Simulation summary

crystal  symmetry  case  functional  remark  result  experimental value
trirutile MgTa$_2$O$_6$  -  Mn dopant on a Mg site ($\mathrm{Mn_{Mg}}$), 1-in-4 replacement  HISS  -  theoretical widest gap near the Fermi level 3.736 eV; theoretical gap between filled and empty levels 3.736 eV; net spin moment of the cell 5 μB  MgTa2O6 (P42/mnm): optical gap = 4.28 eV (at an unstated temperature, from the absorption edge in transmission, on a single crystal)
rhombohedral Rb$_2$KAg$_3$Sb$_2$  R$\bar{3}$m  Na dopant on a K site ($\mathrm{Na_{K}}$), 1-in-4 replacement  PBEsol  -  theoretical widest gap near the Fermi level 1.039 eV; theoretical gap between filled and empty levels 1.039 eV  -
triclinic InGa$_4$BP$_6$  P1  neutral P vacancy ($\mathrm{V_{P}}$) (site 6 of 6), 24-atom simulation cell  HSE06  -  theoretical widest gap near the Fermi level 0.574 eV; theoretical gap between filled and empty levels 0.000 eV  -
monoclinic K$_3$Na$_3$Pt$_3$SbTe$_5$  Cm  dopants close together  HISS  -  theoretical widest gap near the Fermi level 1.055 eV; theoretical gap between filled and empty levels 1.055 eV  -
tetragonal Zr$_3$GeO$_8$  I$\bar{4}$2m  Pb dopant on a Ge site ($\mathrm{Pb_{Ge}}$), 1-in-4 replacement  WC  -  theoretical widest gap near the Fermi level 2.922 eV; theoretical gap between filled and empty levels 2.922 eV  -
rhombohedral CaMgSc$_4$O$_8$  R3m  -  DD-r2SCANH  -  theoretical widest gap near the Fermi level 6.963 eV; theoretical gap between filled and empty levels 6.963 eV  -
rhombohedral Ca$_2$LaFeO$_6$  R$\bar{3}$  -  HSE06  not the ground state  theoretical widest gap near the Fermi level 2.222 eV; theoretical gap between filled and empty levels 2.222 eV; largest spin moment on one atom 2.928 μB  -
hexagonal Ca$_5$P$_3$H  P6$_3$/mcm  -  GW (G₀W₀@r2SCAN)  -  theoretical widest gap near the Fermi level 1.884 eV; theoretical gap between filled and empty levels 1.884 eV  -
orthorhombic Al$_8$P$_6$AsSb  Amm2  -  PBEsol  -  theoretical widest gap near the Fermi level 0.794 eV; theoretical gap between filled and empty levels 0.794 eV  -
monoclinic Ba$_2$Sn$_3$S$_8$  C2/m  -  CAM-B3LYP  -  theoretical widest gap near the Fermi level 4.551 eV; theoretical gap between filled and empty levels 4.551 eV  -
monoclinic InTaO$_4$  C2/m  -  HSE06  -  theoretical widest gap near the Fermi level 5.186 eV; theoretical gap between filled and empty levels 5.186 eV  -
trigonal BaMnWO$_6$  P312  neutral He interstitial ($\mathrm{He_{i}}$), 27-atom simulation cell  HSE06  -  theoretical widest gap near the Fermi level 3.685 eV; theoretical gap between filled and empty levels 3.685 eV; net spin moment of the cell 9 μB; largest spin moment on one atom 2.760 μB  -
orthorhombic FeSi$_2$  Cmce  -  HSE06  -  theoretical widest gap near the Fermi level 1.661 eV; theoretical gap between filled and empty levels 1.661 eV  band gap = 0.85 eV (β, direct)
orthorhombic Ba$_2$VN$_3$  Cmce  As dopant on a N site ($\mathrm{As_{N}}$) (site 2 of 3), 1-in-12 replacement  RS-DDH  -  theoretical widest gap near the Fermi level 2.189 eV; theoretical gap between filled and empty levels 2.189 eV  -
monoclinic MgZn$_7$Se$_2$Te$_6$  Cm  -  LDA  -  theoretical widest gap near the Fermi level 1.075 eV; theoretical gap between filled and empty levels 1.075 eV  -
monoclinic Ca$_2$ZrSnN$_4$  P2/m  -  TASK  -  theoretical widest gap near the Fermi level 1.978 eV; theoretical gap between filled and empty levels 1.978 eV  -